When Ba2SrRuO6 (barium strontium ruthenium oxide) (space group I4/m) (-0.5% biaxial strain in the (001) plane) is calculated with vdW-DF2 (remark: not the ground state), the near-Fermi-level density of states (DOS, window half-width ≈ 0.2 eV) is 0.509 states/eV per atom, the spin polarization near the Fermi level is 94.93 % and the maximum site-projected spin moment is 1.204 μ_B.
We ran DFT (r2SCAN) on Ni2AuSn2 intermetallic (space group P3m1) (at 9 GPa) and found that its cell length a is 4.202 Å, its unit-cell parameter c is 5.210 Å, its mass density is 11.50 g/cm³, its mean nearest-neighbour distance is 2.530 Å, its d_min(Ni–first shell) is 2.455 Å and its longest Ni bond length in the first coordination shell is 2.760 Å.
We ran DFT (LDA) on SrPb2SnO (space group P4/mmm) and found that its V/N is 25 Å^3/atom.
When ScAgZnAl intermetallic (space group F-43m) is calculated with RPA@r2SCAN, the formation energy is -0.3 eV/atom.
We ran PET-OMAD-S (machine-learned potential) on ZrMoW4 intermetallic (space group F-43m) and found that its V/N is 17 Å^3/atom.
When ordered Hf0.5Zr0.5Cr2 (space group F-43m) is calculated with hybrid DFT (HSE06), the V/N is 15 Å^3/atom.
We ran PET-MAD-S 1.6 (machine-learned potential) on Li3TaO4 (lithium orthotantalate) (space group C2/m) (-3% biaxial strain in the (001) plane) and found that its Tr(κL)/3 at room temperature is 10.51 W/(m K) and its Tr(κL)/3 at room temperature with zero isotopic mass variance is 10.57 W/(m K).
We ran DFT (r2SCAN) on Mg3BN3 (magnesium boron nitride) (space group P63/m) and found that its orientationally averaged effective hole mass (harmonic average) is 1.889 mₑ.
When AlB2PAs2 (space group Imm2) is calculated with DFT (r2SCAN), the V/N is 16 Å^3/atom.
When BaPdInGa intermetallic (space group R3m) is calculated with DFT (r2SCAN), the V/N is 27 Å^3/atom.
When ScPdP (scandium palladium phosphide) (space group F-43m) is calculated with DFT (r2SCAN), the orientationally averaged effective hole mass (harmonic average) is 0.216 mₑ.
When fluorite-type PtSn2 (space group Fm-3m) (+2% biaxial strain in the (111) plane) is calculated with r2SCAN+SOC, the V/N is 23 Å^3/atom. In experiments on unstrained PtSn2 (Fm-3m), the volume is 22.25 Å³/atom (diffraction).
We ran DFT-PBEsol on Na2ZnGeTe4 (space group I-4) and found that its conduction-band effective mass is 1.18 mₑ.
We ran PET-OMAD-S (machine-learned potential) on ordered AgGa0.5In0.5S2 (space group I-4) and found that its V/N is 22 Å^3/atom.
When BiNa2OF5 (space group I4mm) is calculated with DFT-PBEsol, the wavenumber of the lowest-lying optical phonon at the Brillouin zone centre (negative if imaginary) is -97.13 cm-1, the average high-frequency dielectric constant is 2.233 and the mean long-wavelength refractive index is 1.494.
We ran DFT (r2SCAN) on MgSO4 (magnesium sulfate) (space group I-4) (+1% uniaxial strain along [001]) and found that its wavenumber of the lowest-lying optical phonon at the Brillouin zone centre (negative if imaginary) is 88.25 cm-1.
We ran vdW-DF-cx on MoCu intermetallic (space group Amm2) and found that its near-Fermi-level density of states (DOS, window half-width ≈ 0.2 eV) is 0.633 states/eV per atom.
We ran PET-OMat-S (machine-learned potential) on ordered Rb0.5Na0.5CuSe (space group P-3m1) and found that its formation energy is -0.6 eV/atom.
When ZnTeO4 (space group P2/c) is calculated with HISS (remark: doubtful), the orientationally averaged effective hole mass (harmonic average) is 1.569 mₑ.
We ran DFT (r2SCAN) on CaF2 (space group Pnnm) and found that its V/N is 16 Å^3/atom. In experiments on CaF2 (Fm-3m), the volume is 13.50 Å³/atom (100 K, diffraction).
We ran mTASK on SrV2O6 (strontium metavanadate) (space group C2/m) and found that its orientationally averaged effective hole mass (harmonic average) is 1.689 mₑ.
We ran hybrid DFT (HSE06) on Ti3CuAl2 intermetallic (space group Pm) and found that its calculated VBM–CBM gap is 0.0 eV.
When zinc-blende SiGe (space group F-43m) (+1.5% uniaxial strain along [110]) is calculated with mBEEF, the elastic strain energy is 1.761 meV atom⁻¹ and the applied uniaxial stress (σ > 0 for tension) is 1.853 GPa.
When Al4AsS3 (space group I4/mmm) is calculated with optPBE-vdW, the V/N is 18 Å^3/atom.
When Nb3Al5 intermetallic (space group Pmmm) is calculated with DFT (r2SCAN), the electrical resistivity at 300 K is 22 micro-ohm cm.
We ran OFR2 on Hf2TiN (hafnium titanium nitride) (space group Cmmm) and found that its near-Fermi-level density of states (DOS, window half-width ≈ 0.2 eV) is 0.621 states/eV per atom and its average vF is 3.066 10⁵ m/s.
When ordered Zn0.5Cd0.5Se0.25Te0.75 (space group Amm2) is calculated with hybrid DFT (HSE06), the highest zone-center phonon frequency of the computed cell is 180.3 cm-1.
When Ag2ZnSiS4 (space group I-4) (+0.8% uniaxial strain along [110]) is calculated with DFT (r2SCAN) (remark: without LO-TO splitting), the highest phonon wavenumber at q = 0 (without LO–TO splitting) is 496 cm-1.
We ran MEAM (force field) on VPt intermetallic (space group P4/mmm) (-1% uniaxial strain along [001]) (remark: without LO-TO splitting) and found that its highest phonon wavenumber at q = 0 (without LO–TO splitting) is 484 cm-1.
When ScBa2SbO6 (space group Fm-3m) (+2.25% biaxial strain in the (001) plane) is calculated with DFT (r2SCAN), the elastic strain energy is 12.72 meV atom⁻¹ and the average in-plane stress (tensile positive) is 6.211 GPa.
When ordered Mg0.5Zn0.5O (space group Cmmm) (-0.75% biaxial strain in the (001) plane) is calculated with DFT (r2SCAN), the elastic strain energy is 0.597 meV atom⁻¹ and the average in-plane stress (tensile positive) is -1.030 GPa.
When ordered LiAlS0.5Se1.5 (space group C2) is calculated with r2SCAN+D3(BJ)-ATM, the orientationally averaged effective hole mass (harmonic average) is 0.665 mₑ.